Q: What does r²SCAN give for DyPdAuSi2 (I-4m2) (remark: 4f moments left out)?
A: The net magnetic moment μ is 0.00 μB/atom.

Q: What does r²SCAN give for RbLuS2 (R-3m)?
A: The V/N is 26.3 A^3/atom.
When it is measured, the volume is 26.25 Å³/atom (293 K, diffraction).

Q: What does VASP (PBEsol) give for CuGaSe2–CuInSe2 alloy (10% CuInSe2) doped with Zn to 10^15.7 cm⁻³, grown at 550 °C, anion share 1, copper share 1 and a hydrogen partial pressure of 10^0 bar, with a post-growth anneal at 350 °C?
A: The log10 p (cm^-3) is 20.83, the log₁₀ of the concentration of compensating charges in cm⁻³ is 18.51 and the dopant chemical potential relative to saturation is -0.950 eV.

Task: estimate the the learned potential PET-MAD (on structures that it relaxed and DFT didn't) result for LaMg3 (Fm-3m) (ion: H, by: interstitial).
Answer: H interstitial migration barrier (MLIP) 0.34 eV and MLFF-predicted migration energy Em for 3D diffusion of H_i 0.34 eV

Q: What does r²SCAN give for Hg4In3Ga5S16 (I-4)?
A: The V/N is 24.3 A^3/atom.

Task: estimate the HSE result for cubic Cs2TiI6.
Answer: calculated bandgap energy 1.79 eV
When it is measured, the band gap is 1.02 eV.

Task: estimate the r²SCAN result for Pb2ZnWO6 (Fm-3m).
Answer: crystallographic density Dx 9.87 g/cm^3, energy relative to competing phases 61 meV per atom and crystal binding energy relative to isolated atoms 4.98 eV per atom

Q: What does r²SCAN give for VRe2Si2 (I4/mmm)?
A: The crystallographic density Dx is 11.97 g/cm^3, the energy relative to competing phases is -6 meV per atom, the crystal binding energy relative to isolated atoms is 6.27 eV per atom and the DOS(EF) is 0.37 per eV per atom.